DFT results

LaBiO₃ in P2₁/c by r2SCAN meta-GGA (remark: has imaginary modes; without LO-TO splitting) → highest zone-center phonon 561 cm-1
C6H3F3 in C2/c by r2SCAN+rVV10 (remark: has imaginary modes; without LO-TO splitting) → highest zone-center phonon 3223 cm-1
CoBr₂·2H₂O in C2/m by r2SCAN+U+rVV10 (remark: without LO-TO splitting) → highest zone-center phonon 3576 cm-1
Nb3VO8 in Cm by r2SCAN+U (remark: has imaginary modes; without LO-TO splitting) → highest zone-center phonon 836 cm-1
AgPd(SO₄)₂ in C2/m by r2SCAN meta-GGA (remark: without LO-TO splitting) → highest zone-center phonon 1260 cm-1
Al2Se2S in Imm2 by r2SCAN+rVV10 (remark: without LO-TO splitting) → highest zone-center phonon 492 cm-1
AgTaP2O6(P2O7) in P212121 by r2SCAN meta-GGA (remark: without LO-TO splitting) → highest zone-center phonon 1336 cm-1
Cs₂PSe₅ in P-1 by r2SCAN+rVV10 (remark: without LO-TO splitting) → highest zone-center phonon 470 cm-1
YHg in Pm-3m by r2SCAN meta-GGA (remark: without LO-TO splitting) → highest zone-center phonon 98 cm-1
LiIn(CN₂)₂ in Pbcn by r2SCAN meta-GGA (remark: without LO-TO splitting) → highest zone-center phonon 2259 cm-1
BaSn2 in P-3m1 by r2SCAN meta-GGA (remark: without LO-TO splitting) → highest zone-center phonon 156 cm-1
Ba₂Sb in I4/mmm by r2SCAN+rVV10 (remark: without LO-TO splitting) → highest zone-center phonon 109 cm-1
MnWO4 in P2/c by r2SCAN+U (remark: without LO-TO splitting) → highest zone-center phonon 872 cm-1 [experimental value: highest zone-centre phonon 885 cm⁻¹ (Raman scattering)]
InGa₇As₈ in F-43m by r2SCAN meta-GGA (remark: without LO-TO splitting) → highest zone-center phonon 258 cm-1
LiYSeS in R3m by r2SCAN meta-GGA (remark: without LO-TO splitting) → highest zone-center phonon 296 cm-1
SrIn2CrF8 in P-1 by r2SCAN+U (remark: has imaginary modes; without LO-TO splitting) → highest zone-center phonon 525 cm-1
PdSiS₃ in C2/m by r2SCAN+rVV10 (remark: without LO-TO splitting) → highest zone-center phonon 570 cm-1
Fe₂In₂O₇ in Fd-3m by r2SCAN+U (remark: without LO-TO splitting) → highest zone-center phonon 657 cm-1
KNaAl₂O(AsO₄)₂ in Pnma by r2SCAN meta-GGA (remark: without LO-TO splitting) → highest zone-center phonon 966 cm-1
GaAlCrF₆ in C2 by r2SCAN+U (remark: without LO-TO splitting) → highest zone-center phonon 575 cm-1
BiGa2Se4 in P4/nnc by r2SCAN+rVV10 (remark: without LO-TO splitting) → highest zone-center phonon 296 cm-1
ZnC₈O₄F₄·4H₂O in P-1 by r2SCAN+rVV10 (remark: without LO-TO splitting) → highest zone-center phonon 3744 cm-1
CsSr₂Nb₃O₁₀ in P4/mmm by r2SCAN meta-GGA (remark: has imaginary modes; without LO-TO splitting) → highest zone-center phonon 943 cm-1
Ba₂AlRuO₆ in Fm-3m by r2SCAN meta-GGA (remark: without LO-TO splitting) → highest zone-center phonon 723 cm-1